DFT results

LDA (VWN) gives the B2 PdAl (110) surface (d_slab = 10.9 Å) (remark: doubtful: it includes the strain energy of another functional's geometry) a surface formation energy of 1.5 J/m².

GGA-PBEsol predicts that rhombohedral Li3BiS3 [R3c] has a calculated width of the largest electronic gap close to EF of 2.493 eV and a calculated E_gap (HOMO-LUMO) of 2.493 eV.

r²SCAN gives B substituting for P in a sheet of Ti2Te2P (14.3% B) a thickness excluding van der Waals radii of 6.308 Å, a mean distance between the dopant and its 6 nearest neighbours of 2.347 Å and an areal strain based on area per atom of -1.386 %.

GGA-PBEsol predicts that the tetragonal Nb2TaCN2 (110) surface [I4mm] (d_slab = 8.8 Å) has a surface formation energy of 1.5 J/m².

rev-vdW-DF2 gives FeCl2 [R-3m] a mean atomic volume of 20 Å³/atom. In experiments on it, the volume is 21.91 Å³/atom (diffraction).

GGA-PBEsol gives a neutral silver self-interstitial (Ag_i) in fcc silver (27 atoms per supercell, pure elements as reference) (remark: doubtful) an E_f of 4.8 eV.

PET-MAD-S 1.6+D3(BJ) (machine-learned potential) predicts that InGa2Al2As5 [Cm] has a mean atomic volume of 24 Å³/atom.

GGA-PBEsol predicts that the bct indium (100) surface (d_slab = 8.4 Å) has a surface formation energy of 0.5 J/m². Experiment gives In (I4/mmm) a mean surface energy of 0.6 J/m².

r²SCAN gives As substituting for Sn (10-fold site) in ZrTiSn2 [Pmn21] (1 in 16) a near-Fermi-level density of states (DOS, window half-width ≈ 0.4 eV) of 0.518 states/eV per atom.

HSE06@PBE predicts that the ilmenite-type sodium niobate (10-11) surface (d_slab = 17.7 Å) has a calculated direct band gap of 5.938 eV. In the lab, bulk NaNbO3 (Pbcm) shows a smallest direct gap of 4.45 eV (295 K, spectroscopic ellipsometry).

PBE+D3(BJ) predicts that an atomically thin sheet of α-tin monoxide (2-layer-thick film) has an ionization potential (IP) of 4.5 eV. In the lab, SnO (P4/nmm) shows an ionisation energy of 4.65 eV (film, p-type, measured in air, photoelectron spectroscopy in air).

PET-OMAD-S (machine-learned potential) predicts that hexagonal diamond silicon [P63/mmc] has a mean atomic volume of 20 Å³/atom. In the lab, Si (Fd-3m) shows a volume of 20.02 Å³/atom (298 K, diffraction).